Calculations on wurtzite GaAs (space group P63mc) (-0.75% uniaxial strain along [0001]) with DFT-PBEsol yield a calculated minimum direct energy gap of 0.455 eV. As measured, unstrained GaAs (sphalerite, F-43m) has a band gap of 1.43 eV (at Γ).
Calculations on GeO8Si2Ti (space group P3m1) (P = 10 GPa) with DFT-PBEsol yield a calculated minimum direct energy gap of 4.771 eV.
With PBE0@PBE, we obtain for low quartz (silicon dioxide) (uniaxial strain ε = -2% along [0001]) a calculated minimum direct energy gap of 8.783 eV. Measurements on unstrained SiO2 (P42/mnm) find an optical gap of 8.75 eV (single crystal, 290 K, optical absorption threshold).
With DFT-PBE, we obtain for Ge2Y2Te5 (space group P-3m1) (+1.5% biaxial strain in the (0001) plane) a calculated minimum direct energy gap of 0.764 eV.